Computed values

Formula; Space group; Case; experimental value; Theory; Remark; Result
BaSrSnTiO6; F-43m; pressure: 5 GPa; -; PBEsol; without LO-TO splitting; top zone-centre optical mode 816 cm-1
PbSiSe3; R3m; -; -; rev-vdW-DF2; -; calculated band gap 0.00 eV
GeSi5N8; I-4; +3% biaxial strain in the (001) plane; -; HSE06@PBE; -; calculated band gap 4.93 eV
YLuO3; I4/mcm; fixed LaLuO3 cell; -; PBEsol; -; "mean NN distance 2.203 Å; mean bond length between the Y site and its 4 nearest neighbours 2.450 Å"
Ru3Rh2NiAl6; Immm; [001]–[100] shear strain: +4.5%; -; SevenNet-l3i5 (machine-learned potential); -; "strain energy E_s 5.300 meV per atom; shear stress component 2.829 GPa"
PbZnSeTe; R3m; -; -; PET-MAD-S 1.6 (machine-learned potential); -; volume 29.1 Å3/atom
Cs2LiBiBr6; Fm-3m; -1% axial strain in the [111] direction; -; PBE+D3; doubtful; average electron effective mass 0.49 mₑ
Sr2Mn2ZnBi3; I4mm; -; -; PBEsol; -; "lattice parameter a 4.501 Å; unit cell dimension c 21.66 Å; ρ 7.398 g cm⁻³; mean NN distance 2.928 Å"
SrSnHfZrO6; R3m; -1.5% biaxial strain in (0001), no Poisson relaxation; -; PBE; -; "mean NN distance 2.115 Å; min. Hf–1NN distance 1.992 Å; largest Hf–ligand distance in the first coordination shell 2.169 Å"
Li2PbIn; P4/mmm; -; -; PBE; -; volume 21.3 Å3/atom
WB2; P6/mmm; on the lattice of MgB2; -; BLYP; without LO-TO splitting; top zone-centre optical mode 706 cm-1
SnO2; P3121; -; SnO2 (P42/mnm): volume 11.91 Å³/atom (diffraction); r2SCAN; -; volume 16.6 Å3/atom
B2 CoFe; Pm-3m; -1.2% (001) biaxial strain; -; MEAM (force field); without LO-TO splitting; top zone-centre optical mode 292 cm-1
4H-Ge; P63/mmc; -; Ge (Fd-3m): volume 22.63 Å³/atom (298 K, diffraction); PET-MAD-S 1.6 (machine-learned potential); -; volume 23.0 Å3/atom
face-centered cubic K; -; -; -; SevenNet-l3i5 (machine-learned potential); -; energy relative to the body-centred cubic (bcc) structure -4.73 meV per atom
ordered Na0.5Li0.5Cl; P4/mmm; -4.5% biaxial strain in (001), no Poisson relaxation; -; PBE; -; "strain energy E_s 21.34 meV per atom; average in-plane stress (tensile positive) -4.116 GPa"